DFT results

tetragonal ordered Zr0.5Ti0.5Al3 in P4/mmm, no. 123 | GGA-PBEsol | E_form: -0.4 eV/atom
monoclinic silver zinc indium sulfide (AgZnInS3) in Cm, no. 8 | GGA-PBEsol | volume per atom: 22 A^3/atom
monoclinic MgGa2Se2Te2 in C2, no. 5, biaxial ε∥ = -1%, (100) plane | GGA-PBEsol | volume per atom: 28 A^3/atom
rhombohedral zinc hafnium oxide (ZnHfO3) in R-3, no. 148 | GGA-PBEsol | min. optical phonon freq. at Γ (imag. as negative): 107.2 cm^-1 | one-third of the trace of the high-frequency dielectric tensor: 4.774 | average κL at room temperature: 4.454 W m⁻¹ K⁻¹ | κL perpendicular to c at room temperature: 4.698 W m⁻¹ K⁻¹ | lattice contribution to the c-axis thermal conductivity at room temperature: 3.966 W m⁻¹ K⁻¹ | Tr(κL)/3 at room temperature with zero isotopic mass variance: 4.468 W m⁻¹ K⁻¹
BeAl2Te3Se in P1 | B3LYP+SOC | volume per atom: 29 A^3/atom
hexagonal barium disilicide in P6/mmm, no. 191 | revTPSS | volume per atom: 24 A^3/atom [lab value: volume 26.87 Å³/atom (diffraction)]
orthorhombic TaZr3CN3 in Pmm2, no. 25, fixed HfZr3CN3 cell | GGA-PBEsol | mean nearest-neighbor separation: 2.259 Å | average distance from the Ta site to its 6 nearest neighbors: 2.258 Å
L12 CrPd3 in Pm-3m, +6.75% shear strain between [110] and [001] | DFT-LDA (remark: not the ground state) | average DOS within approximately ±0.2 eV of the Fermi level: 1.396 states/eV per atom | Fermi velocity averaged over the Fermi surface: 2.412 10⁵ m/s | spin polarisation in the vicinity of the Fermi level: 59.78 % | largest single-site spin moment (m_max): 2.566 Bohr magnetons
NiZn2Si in I4/mmm, on the lattice of NiCu2Si | BLYP | average DOS within approximately ±0.2 eV of the Fermi level: 0.365 states/eV per atom | Fermi velocity averaged over the Fermi surface: 7.267 10⁵ m/s | largest single-site spin moment (m_max): 0.000 Bohr magnetons
tetragonal LaLuCu2O2Se2 in P4mm, no. 99 | MACE-MPA-0 (machine-learned potential) | volume per atom: 18 A^3/atom
tetragonal LaZr3 intermetallic in P4/mmm, no. 123 | HSE06 hybrid DFT | min. optical phonon freq. at Γ (imag. as negative): 59.06 cm^-1
tetragonal TiCoPtGa intermetallic in I-4m2, no. 119, at 8 GPa | DFT-LDA | average DOS within approximately ±0.2 eV of the Fermi level: 0.415 states/eV per atom | Fermi velocity averaged over the Fermi surface: 2.295 10⁵ m/s
tetragonal sodium aluminum tin sulfide (NaAlSnS4) in I-4, no. 82 | HSE06 hybrid DFT | computed lowest direct bandgap: 3.892 eV
orthorhombic ordered Ge0.5Si4.5C in Pmm2, no. 25, +2.4% [100] uniaxial strain, lateral dimensions fixed | HSE06 hybrid DFT | strain energy Es: 6.833 meV atom⁻¹ | applied uniaxial stress (σ > 0 for tension): 5.389 GPa
tetragonal K2CsOI in P4/mmm, no. 123 | GGA-PBEsol (remark: without LO-TO splitting) | ω_max(Γ): 175 cm^-1
orthorhombic Ge3Si2C3 in Fmm2, no. 42 | GGA-PBEsol | min. optical phonon freq. at Γ (imag. as negative): 163.2 cm^-1
trigonal ordered PtS0.5SeTe0.5 in P3m1, no. 156 | r2SCAN meta-GGA (remark: doubtful: it includes the strain energy of another functional's geometry) | E_form: -0.4 eV/atom
Zn2TiSe2S2 in Fmm2 | HSE06 hybrid DFT | E_form: -1.0 eV/atom
rhombohedral ordered GeS0.2Se0.4Te0.4 in R3m, no. 160 | GGA-PBEsol | min. optical phonon freq. at Γ (imag. as negative): 42.47 cm^-1 | average κL at room temperature: 1.125 W m⁻¹ K⁻¹ | κL perpendicular to c at room temperature: 1.251 W m⁻¹ K⁻¹ | lattice contribution to the c-axis thermal conductivity at room temperature: 0.873 W m⁻¹ K⁻¹ | Tr(κL)/3 at room temperature with zero isotopic mass variance: 1.129 W m⁻¹ K⁻¹
orthorhombic Rb2AuBr3Cl in Amm2, no. 38 | AM05 | volume per atom: 37 A^3/atom
orthorhombic NbCuNi6 intermetallic in Cmmm, no. 65 | BEEF-vdW | average DOS within approximately ±0.2 eV of the Fermi level: 1.115 states/eV per atom
YSeF in C2/m | r2SCAN meta-GGA | total (electronic + ionic) dielectric constant: 15
orthorhombic ordered In0.6Ga0.4P0.8As0.2 in Imm2, no. 44, biaxial ε∥ = -1%, (001) plane | HSE06 hybrid DFT | volume per atom: 24 A^3/atom
tetragonal rhodium tantalum oxide (RhTaO4) in I4_1md, no. 109 | GGA-PBEsol | volume per atom: 11 A^3/atom